Calculated properties

Mg₂HgZnTe₂Se₂ [Pmm2] by DFT-PBEsol -> transverse sound velocity vt of the polycrystalline aggregate 1.721 km/s, elastic Debye temperature θD 187.6 K
SrNiAuCd [R3m] by SevenNet-l3i5 (machine-learned potential) (remark: without LO-TO splitting) -> ω_max(Γ) 165 cm⁻¹
TlInS [Cmcm], -2.4% biaxial strain in the (001) plane by DFT-HSE06 -> average DOS within approximately ±0.2 eV of the Fermi level 0.144 states/eV per atom, ΔE vs. the undeformed cell 7.749 meV atom⁻¹, mean in-plane stress σ∥ (positive = tensile) -1.876 GPa
YNi3Cu2 [P6/mmm], -0.75% biaxial strain in the (0001) plane by DFT-r2SCAN -> lattice constant a 4.871 Å, unit cell dimension c 3.945 Å, density 8.032 g cm⁻³, mean NN distance 2.487 Å, shortest bond length from Ni to its first coordination sphere 2.422 Å, largest Ni–ligand distance in the first coordination shell 2.436 Å
In₂SbSe [P4/mmm] by DFT-HSE06 -> calculated bandgap 0.0 eV
Cu₂CoCrO₄ [C2/m], +1.2% biaxial strain in the (001) plane by DFT-HSE06 -> calculated bandgap 2.6 eV
MoAl [P4/mmm] by DFT-HSE06 -> calculated bandgap 0.0 eV
AgLiHgSiS₄ [I4̄], on the lattice of AgLiHgSiSe4 by mBJ -> calculated bandgap 1.6 eV
PdNi [Pm3̄m] by DFT (LDA) (remark: doubtful; without LO-TO splitting) -> ω_max(Γ) 240 cm⁻¹
CsKAuP [P2₁/m] by DFT-PBEsol (remark: doubtful) -> average high-frequency dielectric constant 7.292, polarization-averaged long-wavelength refractive index 2.700
Ag₂HgSiS₄ [I4̄2m] by DFT-PBEsol -> average electron effective mass 0.13 mₑ
MgZrAuZn [F4̄3m] by DFT (LDA) -> lowest optical phonon frequency at Γ (imaginary shown as negative) 115.8 cm⁻¹
Mg₃GaN [Pm3̄m] by DFT-r2SCAN (remark: without LO-TO splitting) -> ω_max(Γ) 506 cm⁻¹
MgCd4Se5 [I-4] by HLE17 -> directionally averaged hole effective mass (harmonic mean) 0.424 mₑ
CaMn₂Sb₂ [P2₁/m], on the lattice of CaMn2Bi2 by DFT-PBEsol -> average DOS within approximately ±0.2 eV of the Fermi level 0.640 states/eV per atom, degree of spin polarisation around EF -19.29 %, maximum atom-resolved spin moment 3.558 Bohr magnetons; vs experiment: CaMn2Sb2 (P-3m1): ordered moment 3.38 μB (for Mn, by neutron diffraction, on a powder, where another study found 2.8 μB)
In₄AlAs₅ [R3m] by OFR2 (remark: doubtful: the gap is so narrow that the bands may be inverted) -> average electron effective mass 0.02 mₑ
Ti₃SbGa₂N₂ [P3m1] by DFT-PBEsol -> average DOS within approximately ±0.2 eV of the Fermi level 0.527 states/eV per atom
SrZnAgSn₂ [I4̄m2] by WC -> V/N 24 Å³/atom
RbCdBiI₆ [P312], at 4.5 GPa by DFT-HSE06 -> calculated direct band gap 3.309 eV
YInF₄ [C2/c] by DFT-r2SCAN -> mean distance d_avg of the 6 nearest atoms from the Y site 2.182 Å
RbCaSbI6 [P312], +0.75% biaxial strain in the (0001) plane by DFT-r2SCAN -> lowest optical phonon frequency at Γ (imaginary shown as negative) 16.18 cm⁻¹
In2Ga5P7 [I-4m2] by DFT-PBEsol -> K0 79 GPa
Sn₇Se₅Te₂ [R3̄m], +4.5% shear strain between [11-20] and [0001] by DFT-r2SCAN (remark: without LO-TO splitting) -> ω_max(Γ) 156 cm⁻¹
CuAgIn₂Se₂Te₂ [P1], +1.5% shear strain between [010] and [100] by DFT-r2SCAN -> ΔE vs. the undeformed cell 0.506 meV atom⁻¹, tangential stress 0.375 GPa